optB88-vdW run on rhombohedral Mn₃Te₈W (R3̄m, No. 166) finished: computed band-gap energy = 0.00 eV
PBEsol run on SrTiF6 (R-3m), on the lattice of SrCrF6 finished: computed band-gap energy = 4.45 eV
HSE06 run on monoclinic Cl₆Mg₂Mn (C2/m, No. 12), spins alternating (110) planes finished: computed band-gap energy = 5.50 eV
PBEsol run on trigonal C₂Hf₃NbSi₂ (P3m1, No. 156), +4.5% uniaxial strain along [1-100], other dimensions held finished: computed band-gap energy = 0.00 eV
HSE06 run on monoclinic BiS₂ (bismuth disulfide) (C2/m, No. 12), at 4 GPa finished: computed band-gap energy = 1.61 eV; vs experiment: BiS2 (monoclinic high-pressure phase, C2/m): band gap = 1.1 eV (powder, UV-Vis-NIR spectroscopy)
DD-r2SCANH run on rhombohedral Ag₂Cl₆NaSc (R3, No. 146), at 3 GPa finished: computed band-gap energy = 5.65 eV
HSE06 run on IrAl2 (Fm-3m), -1% uniaxial strain along [111] finished: computed band-gap energy = 0.00 eV
HSE06 run on rhombohedral Br₆CsOs (R3̄m, No. 166) finished: computed band-gap energy = 1.31 eV
AM05 run on rhombohedral CuF₆InLi₂ (R3, No. 146) finished: computed band-gap energy = 0.00 eV
rev-vdW-DF2 run on tetragonal Sr₂RuO₄ (distrontium ruthenate) (I4/mmm, No. 139), at 15 GPa finished: computed band-gap energy = 0.00 eV
vdW-DF3-opt2 run on BiSbSTe2 (Cm) finished: computed band-gap energy = 0.00 eV
rev-vdW-DF2 run on orthorhombic AlGa₄InN₆ (Cmmm, No. 65), +1.6% uniaxial strain along [001], other dimensions held finished: computed band-gap energy = 0.00 eV
PBEsol run on tetragonal AgNi₅P (P4/mmm, No. 123) finished: computed band-gap energy = 0.00 eV
evGW0@r2SCAN run on trigonal GaIn₇S₄Se₄ (P3m1, No. 156), +3% biaxial strain in the (0001) plane finished: computed band-gap energy = 0.96 eV
HSE06 run on cubic BiRhSe (P2₁3, No. 198) finished: computed band-gap energy = 0.74 eV
r2SCAN0 run on trigonal Al₄As₅In₂Sb (P3m1, No. 156), +1% biaxial strain in the (0001) plane finished: computed band-gap energy = 2.06 eV
HISS run on hexagonal B₂GeHf₄Zn (P6̄m2, No. 187), on the lattice of Hf4C2GeZn finished: computed band-gap energy = 0.00 eV
PBEsol+DMFT run on trigonal BiCl₆MnRb (P312, No. 149), on the lattice of CsMnBiCl6 finished: computed band-gap energy = 3.89 eV
HSE06 run on monoclinic AuIn₅Pd₃Sn₃ (Cm, No. 8) finished: computed band-gap energy = 0.00 eV
PBEsol run on hexagonal NScTi₂ (P6₃/mmc, No. 194), on the lattice of Zr2ScN finished: computed band-gap energy = 0.00 eV
HSE06 run on tetragonal AgCrTa₂ (P4/mmm, No. 123) finished: computed band-gap energy = 0.00 eV
HSE12 run on I-copper tungsten sulfide (I4̄2m, No. 121) finished: computed band-gap energy = 2.62 eV; vs experiment: band gap = 2.1 eV (powder, diffuse reflectance)
PBEsol run on La3YLu2O9 (P3m1), +0.5% uniaxial strain along [0001] finished: computed band-gap energy = 3.66 eV
HSE06+D3(BJ) run on monoclinic Se₅TeV₃ (Cm, No. 8), on the lattice of Ta3TeSe5 finished: computed band-gap energy = 0.00 eV
WC run on tetragonal CoPdSi₄ (P4/mmm, No. 123) finished: computed band-gap energy = 0.00 eV
GW (G0W0@PBEsol) run on monoclinic CdMg₂Te₄Zn (Cm, No. 8), -1% uniaxial strain along [001] finished: computed band-gap energy = 2.29 eV
LDA run on monoclinic C₄H₇I₂NS₂ (Cc, No. 9), at 5 GPa finished: computed band-gap energy = 2.17 eV
PBEsol+DMFT run on orthorhombic RuP₄ (ruthenium tetraphosphide) (C222₁, No. 20) finished: computed band-gap energy = 0.97 eV; vs experiment: RuP4 (r, CdP4 type, P21/c): band gap = 0.38 eV (powder, 300 to 500 K, thermal gap, twice the resistivity activation energy, resistivity vs temperature)
SCAN run on HfTi2N3 (C2/m), -0.5% biaxial strain in the (010) plane finished: computed band-gap energy = 0.00 eV
HSE06 run on orthorhombic AlIn₃O₆ (Cmc2₁, No. 36) finished: computed band-gap energy = 2.37 eV
HSE06 run on rhombohedral Ge₄Si (R3̄m, No. 166) finished: computed band-gap energy = 1.01 eV; vs experiment: Ge0.8Si0.2 (diamond, random alloy, Fd-3m): band gap = 0.85 eV (300 K)
HSEsol+SOC run on tetragonal InMg₅Ru₄ (P4/mmm, No. 123) finished: computed band-gap energy = 0.00 eV